First-principles data

We ran r2SCAN meta-GGA on Al4NiIrRu4 [P4mm, No. 99] and found that its lattice constant a is 2.934 Å, its lattice constant c is 15.20 Å, its density is 9.690 g/cm³, its mean distance to the nearest neighbour is 2.547 Å and its shortest distance between two atoms is 2.466 Å.
We ran r2SCAN meta-GGA on In<sub>2</sub>Al<sub>5</sub>P<sub>2</sub>As<sub>5</sub> [R3m] and found that its lattice constant a is 4.059 Å and its lattice constant c is 69.71 Å.
We ran r2SCAN meta-GGA on IrGe [Pnma] and found that its lattice constant a is 5.573 Å, its lattice constant b is 3.579 Å, its lattice constant c is 6.288 Å, its density is 14.03 g/cm³, its mean distance to the nearest neighbour is 2.482 Å and its mean distance from Ge to its 6 nearest neighbours is 2.536 Å. In the lab, IrGe (Pnma) shows a = 5.6, b = 3.494, c = 6.287 Å (295 K, powder X-ray diffraction, on the paper's own axes).
We ran r2SCAN meta-GGA on NbPt<sub>6</sub>Sn [P4/mmm] and found that its lattice constant a is 3.992 Å and its lattice constant c is 8.052 Å.